Calculated properties

Compound, Symmetry, Case, observed, Method, Remark, Result
Cu3PSe2S2, P-421m, -, -, "the study of doping limits (r2SCAN, against HSE06's band edges)", -, p-type doping limit above the VBM -0.79 eV; depth of the n-type pinning level below the bottom of the conduction band 0.90 eV
orthorhombic Ho3Cu3AlSi2, No. 38, (001)-oriented surface, -, r²SCAN, -, E_surf 1.55 J/m^2
rhombohedral HfTi6S14, No. 148, -, -, HSE06+D3, -, net magnetization 0.00 μB per atom
tetragonal Mg8MoSn7Sb16, No. 81, (111)-oriented surface, -, r2SCAN+rVV10, -, E_surf 0.73 J/m^2
Zr4Ta4N11, C2/m, -, -, r²SCAN, -, atomic volume 12.6 Å³ per atom
tetragonal CsZr2OTe2, No. 123, -, -, r2SCAN+rVV10, -, net magnetization 0.00 μB per atom
tetragonal Pd4Sb, No. 87, -, -, r²SCAN, -, density ρ 11.41 g cm⁻³; energy above the lowest-energy combination of other phases 15 meV atom⁻¹; E_coh 4.13 eV/atom; density of states at the Fermi level 0.46 per eV per atom
trigonal CsRb5BaBi4Zr4O18, No. 156, -, -, r²SCAN, -, net magnetization 0.00 μB per atom
α-gallium orthophosphate, No. 152, -, -, "HSE06 with spin-orbit coupling where it matters, at 300 K", -, "m*_DOS,e (HSE06) 0.51 m0"
InSnTe2, R-3m, -, -, r2SCAN+rVV10, -, atomic volume 30.6 Å³ per atom
rhombohedral CsY3Te4, No. 166, (01-18)-oriented surface, -, GGA-PBEsol, -, E_surf 0.37 J/m^2
tetragonal Ir3PtZnGa3, No. 99, -, -, r²SCAN, -, calculated energy gap 0.00 eV
cubic Mn4SnSe8, No. 216, -, -, r²SCAN, -, Wulff-shape surface energy Σγ_hkl A_hkl/ΣA_hkl 0.21 J/m^2; proportion of the equilibrium particle surface occupied by the dominant facet type 97 %; flatness of the Wulff polyhedron 1; degree of elongation of the equilibrium particle shape 1; Wadell sphericity of the Wulff polyhedron 0.82; ΔEf (5 nm particle) -0.604 eV/atom
rhombohedral TlBO3, No. 167, -, -, r2SCAN+rVV10, -, calculated energy gap 1.25 eV
Co3NiSi8, I4/mmm, -, -, r²SCAN, -, average formation energy E_f for a vacancy set 1.96 eV
chalcopyrite BeSiAs2, No. 122, (102)-oriented surface, -, r²SCAN, -, E_surf 1.05 J/m^2
tetragonal USbSe, No. 129, -, -, r²SCAN, -, E_f -1.22 eV/atom
hexagonal MgRe2N4, No. 194, (10-11)-oriented surface, -, r²SCAN, -, E_surf 2.30 J/m^2
orthorhombic Y3Ni2Si3, No. 63, -, -, r²SCAN, -, E_f -0.85 eV/atom
orthorhombic Zn2GaO2(BO3), No. 55, (001)-oriented surface, -, r²SCAN, -, E_surf 0.88 J/m^2
rhombohedral SnMoO3, No. 148, -, -, r²SCAN, -, largest site-resolved magnetic moment 0.65 Bohr magnetons; net magnetization 0.00 T; magnitude of the spin polarization at the Fermi level 0.00 %; ferromagnetic stabilization energy relative to the lowest competing magnetic order -13 meV per magnetic atom
hexagonal molybdenum monophosphide, -, -, volume = 14.35 Å³/atom (diffraction), r²SCAN, -, atomic volume 14.4 Å³ per atom
rhombohedral lutetium(III) oxide (Lu2O3), No. 167, (11-20)-oriented surface, -, r²SCAN, -, E_surf 1.67 J/m^2
rhombohedral Rb3La2AuS4, No. 166, -, -, r2SCANh, -, E_f -1.82 eV/atom
tetragonal BaAu2O2, No. 141, -, -, r²SCAN, -, atomic volume 19.1 Å³ per atom
tetragonal CaYNiGa3, No. 115, -, -, r²SCAN, -, shear modulus 42 GPa; elastic modulus 106 GPa
tetragonal CsTa14Nb4W16S4, No. 123, -, -, r²SCAN, the magnetic order is undecided, net magnetization 0.02 μB per atom
tetragonal ZnMn3Al8O16, No. 115, -, -, r2SCAN+U, -, density ρ 4.26 g cm⁻³; energy above the lowest-energy combination of other phases 2 meV atom⁻¹
tetragonal ordered MgTe0.25Se0.75, No. 121, -, -, r2SCAN+rVV10, -, E_f -1.33 eV/atom
orthorhombic ordered IrTe1.5Se1.5, No. 31, -, -, r2SCAN+rVV10, -, calculated energy gap 0.23 eV
monoclinic ReIr3Pt2, No. 10, -, -, r²SCAN, -, E_f -0.07 eV/atom
monoclinic Cu2CdIn2Se5, No. 8, -, -, r2SCAN+rVV10, -, net magnetization 0.00 μB per atom